{"formula": "Ag2Ca", "sg": "Imma, #74", "xc": "DFT-PBEsol", "room-temperature resistivity [μΩ-cm]": 7.5}
{"formula": "Zn4CuPtLa2", "sg": "Amm2, #38", "xc": "DFT-PBEsol", "room-temperature resistivity [μΩ-cm]": 43.6}
{"formula": "ZrTi2C3", "sg": "Immm, #71", "case": "on the lattice of Ti2VC3", "xc": "DFT-PBEsol", "room-temperature resistivity [μΩ-cm]": 8.6}
{"formula": "TiAlN2", "sg": "I41/amd", "xc": "DFT-r2SCAN", "room-temperature resistivity [μΩ-cm]": 18.3}
{"formula": "Zr2PdSi2", "sg": "Immm", "xc": "DFT-r2SCAN", "room-temperature resistivity [μΩ-cm]": 20.4}
{"formula": "Ru2SrAs2", "sg": "I4/mmm, #139", "xc": "DFT-PBEsol", "room-temperature resistivity [μΩ-cm]": 37.6}
{"formula": "TiP-type zirconium monoarsenide", "xc": "DFT-r2SCAN", "room-temperature resistivity [μΩ-cm]": 36.9, "measured": "resistivity = 393 μΩ cm (powder, 300 K, four-lead)"}
{"formula": "PtAu", "sg": "Pmmn", "xc": "DFT-r2SCAN", "room-temperature resistivity [μΩ-cm]": 10.2, "measured": "Au0.5Pt0.5 (alloy): resistivity = 43.5 μΩ cm (quenched single-phase solid solution, approximate maximum near 50% Au)"}
{"formula": "InLa2Zn3Al4", "sg": "P-4m2", "xc": "DFT-PBEsol", "room-temperature resistivity [μΩ-cm]": 18.7}
{"formula": "Zr2TiSi2", "sg": "P4/mbm, #127", "xc": "DFT-r2SCAN", "room-temperature resistivity [μΩ-cm]": 48.1}
{"formula": "Ba4GeP", "sg": "P4/mmm, #123", "xc": "DFT-r2SCAN", "remark": "doubtful", "room-temperature resistivity [μΩ-cm]": 97.7}
{"formula": "Al6NbZr", "sg": "Cmmm, #65", "xc": "DFT-r2SCAN", "room-temperature resistivity [μΩ-cm]": 15.8}
{"formula": "Ag2AuMg4", "sg": "R-3m, #166", "xc": "DFT-PBEsol", "room-temperature resistivity [μΩ-cm]": 6.2}
{"formula": "HfPdAgSi2", "sg": "I-4m2", "xc": "DFT-PBEsol", "room-temperature resistivity [μΩ-cm]": 26.6}
{"formula": "In3CuCo", "sg": "P3m1, #156", "case": "+1% biaxial strain in the (11-20) plane", "xc": "DFT-r2SCAN", "room-temperature resistivity [μΩ-cm]": 11.0}
{"formula": "Ti2MoAlC2", "sg": "P63mc", "xc": "DFT-PBEsol", "room-temperature resistivity [μΩ-cm]": 37.2}
{"formula": "Nb3Ta2C2N3", "sg": "P-6m2, #187", "xc": "DFT-r2SCAN", "room-temperature resistivity [μΩ-cm]": 36.9}
{"formula": "MoHfTiSi6", "sg": "P2, #3", "xc": "DFT-r2SCAN", "room-temperature resistivity [μΩ-cm]": 18.4}
{"formula": "CuBaGe3", "sg": "I4mm, #107", "xc": "DFT-r2SCAN", "room-temperature resistivity [μΩ-cm]": 15.1}
{"formula": "Zr2CN", "sg": "Pmma, #51", "xc": "DFT-PBEsol", "room-temperature resistivity [μΩ-cm]": 31.4}
{"formula": "GaIn2NSb2", "sg": "P3m1, #156", "xc": "DFT-r2SCAN", "remark": "doubtful", "room-temperature resistivity [μΩ-cm]": 103.0}
{"formula": "rock-salt ZrN", "sg": "Fm-3m", "case": "-2.4% uniaxial strain along [001]", "xc": "DFT-r2SCAN", "room-temperature resistivity [μΩ-cm]": 13.7, "measured": "unstrained ZrN (cubic, Fm-3m): resistivity = 20 μΩ cm (293 K)"}
{"formula": "Al2PtCa", "sg": "R3m, #160", "xc": "DFT-r2SCAN", "room-temperature resistivity [μΩ-cm]": 14.3}
{"formula": "Ru3TaB", "sg": "Pm-3m, #221", "xc": "DFT-r2SCAN", "room-temperature resistivity [μΩ-cm]": 16.8}
{"formula": "MoNbTiSi", "sg": "P4mm, #99", "xc": "DFT-r2SCAN", "room-temperature resistivity [μΩ-cm]": 35.3}
{"formula": "D019 Ir3W", "sg": "P6_3/mmc, #194", "xc": "DFT-r2SCAN", "room-temperature resistivity [μΩ-cm]": 18.1}
{"formula": "Si4C3Ge", "sg": "P-43m, #215", "case": "+1.5% biaxial strain in the (001) plane", "xc": "DFT-PBEsol", "remark": "doubtful", "room-temperature resistivity [μΩ-cm]": 42.0}
{"formula": "hexagonal molybdenum phosphide", "case": "+2% biaxial strain in the (11-20) plane, other dimensions held", "xc": "DFT-PBEsol", "room-temperature resistivity [μΩ-cm]": 11.9}
{"formula": "Ti2CB", "sg": "P-3m1, #164", "xc": "DFT-PBEsol", "room-temperature resistivity [μΩ-cm]": 13.0}
{"formula": "InZnAuY", "sg": "F-43m, #216", "case": "on the lattice of ScAuZnIn", "xc": "DFT-PBEsol", "room-temperature resistivity [μΩ-cm]": 11.7}
{"formula": "Al3Pd2Ba", "sg": "P6/mmm, #191", "case": "on the lattice of BaCu2Al3", "xc": "DFT-r2SCAN", "room-temperature resistivity [μΩ-cm]": 33.6}
{"formula": "ZrTiN2", "sg": "Pmmn", "xc": "DFT-PBEsol", "room-temperature resistivity [μΩ-cm]": 20.1}